r²SCAN+D3(BJ)-ATM gives the Sr2PdO4 (010) surface (Pbam) (film thickness 14.6 Å) an ionization energy of 3.94 eV.

HSE06 predicts that SrLa4Ag5 (P4/mmm) (remark: doubtful: it includes the strain energy of another functional's geometry) has a ΔHf of -0.27 eV/atom.

HSE06 gives a Ga dopant on an As site (Ga_As) (site 2 of 2) in Sc8As3Se4 (C2/m) (1 of 6 replaced) (remark: doubtful: it includes the strain energy of another functional's geometry) an energy of substitution of 2.12 eV.

r2SCAN predicts that a Bi dopant on a Te site (Bi_Te) in KNaCu2Te2 (P-3m1) (1 of 8 replaced) (remark: doubtful: the moment doesn't fit the electron count, so bands are partly filled on this k-mesh) has a total magnetization of the cell of 0.531 Bohr magnetons and a maximum local spin moment of 0.051 Bohr magnetons.

r²SCAN+rVV10 gives the neutral Cu interstitial (Cu_i) in Ge3Sb2SeTe5 (Cm) (33-atom supercell) a maximum atomic displacement in the host lattice of 0.700 Å.

HSEsol gives the WMoCrC3 (11-20) surface (P3m1) (film thickness 5.7 Å) (remark: doubtful: it includes the strain energy of another functional's geometry) a surface formation energy of 3.94 J/m².

HSE12s gives In2MnHfTiS6 (C2) a computed energy band gap of 0.64 eV.

HISS gives the (100) surface of V5GaAl2 (I4/mmm) (3.7 Å film) a WF of 4.30 eV.

r2SCAN predicts that Sn substituting for Si (11-fold site) in Fe3Al2Si3 (P-1) (16.7% Sn) has a computed maximum gap around the Fermi energy of 0.250 eV and a computed energy gap between occupied and unoccupied states of 0.250 eV. As measured, undoped Fe3Al2Si3 (P-1) has a band gap of 0.18 eV (polycrystal, Arrhenius plot of resistivity).

r2SCAN predicts that the Ir2NiCu2Al5 (010) surface (Amm2) (film thickness 4.2 Å) has a D(E) averaged from about 0.2 eV below to about 0.2 eV above EF of 0.465 states/eV per atom.

SOGGA gives the AuInSb (11-20) surface (P3m1) (film thickness 10.1 Å) (remark: doubtful: it includes the strain energy of another functional's geometry) a surface formation energy of 0.73 J/m².

HSE06 gives the Ti5WGe2Si2 (010) surface (Cmmm) (film thickness 8.7 Å) (remark: doubtful: it includes the strain energy of another functional's geometry) a surface formation energy of 1.38 J/m².

r2SCAN predicts that HfIrAl5 (P4/mmm) has a cell length a of 4.185 Å and a c lattice constant of 6.713 Å.

r²SCAN+D3(BJ) gives the (111) surface of Hf6In2S (Fm-3m) (10.5 Å film) a WF of 4.11 eV.

optB88-vdW gives a Ga dopant on a Pb site (Ga_Pb) in beta-lead dioxide (P4_2/mnm) (1 of 8 replaced) an energy of substitution of -0.78 eV.

PBEsol predicts that Pd substituting for Ni (12-fold site) in MgNi3 (P-4m2) (5.56% Pd) has a D(E) averaged from about 0.4 eV below to about 0.4 eV above EF of 1.155 states/eV per atom.

PBEsol+U predicts that the UCrO4 (001) surface (P2_1/c) (film thickness 10.7 Å) has an ionization energy of 3.93 eV.

r2SCAN gives the LuAlSi (110) surface (Cmcm) (film thickness 14.7 Å) a WF of 4.24 eV.

r2SCAN predicts that Ba3Sr3TiO8 (C2/m) has a ΔHf of -2.99 eV/atom.

r2SCAN gives HfTaNbC3 (P3m1) a cell length a of 3.154 Å and a c lattice constant of 16.10 Å.

PBEsol gives orthorhombic ZnGeN2 (Pna21) a hole effective mass (harmonic mean over directions) of 0.509 mₑ.

r²SCAN+D3(BJ)-ATM gives the V2CGe (11-20) surface (P6_3/mmc) (film thickness 4.5 Å) a D(E) averaged from about 0.2 eV below to about 0.2 eV above EF of 0.560 states/eV per atom.

r2SCAN predicts that a neutral Mg vacancy (V_Mg) (next to 3 In, 7 Mg and 3 Zn) in Mg3ZnIn (C2/m) (30-atom supercell) has a D(E) averaged from about 0.4 eV below to about 0.4 eV above EF of 0.356 states/eV per atom.

MACE-MPA-0 (machine-learned potential) predicts that Y4CoPd (C2/c) has a ΔHf of -0.36 eV/atom.

r²SCAN+SOC predicts that the Pt4CuGa (100) surface (C2/m) (film thickness 11.0 Å) (remark: doubtful: it includes the strain energy of another functional's geometry) has a surface formation energy of 1.81 J/m².

r2SCAN predicts that a neutral Fe vacancy (V_Fe) in CrFeCo2 (P4/mmm) (32-atom supercell, elemental reference states) (remark: doubtful: the run may have ended in a false, metastable or unconverged electronic or spin state) has an E_f of 6.85 eV.

PBEsol gives a neutral Te self-interstitial (Te_i) in Hg7ZnTe8 (Amm2) (32-atom supercell, elemental reference states) (remark: doubtful: the cell, or its vacuum, may be too small for this result) an E_f of 1.27 eV.

HSE06 gives the (100) surface of BaPdCuSb2 (P4/nmm) (4.7 Å film) (remark: doubtful) a D(E) averaged from about 0.2 eV below to about 0.2 eV above EF of 0.296 states/eV per atom.

HSE06 gives the Ni8ZnSi2 (001) surface (Immm) (film thickness 15.8 Å) a D(E) averaged from about 0.2 eV below to about 0.2 eV above EF of 0.363 states/eV per atom.

PBEsol gives Hf2CoNi3Si4 (P-4m2) a bulk modulus B0 of 190 GPa.

SCAN predicts that RuCo2Rh3Al6 (Pmm2) has a computed energy band gap of 0.00 eV.

PET-OMat-S (machine-learned potential) gives an atomically thin sheet of ZrTaSnSe6 (Cm) (number of layers: 1) (remark: doubtful: it includes the strain energy of another functional's geometry) a ΔHf of -0.80 eV/atom.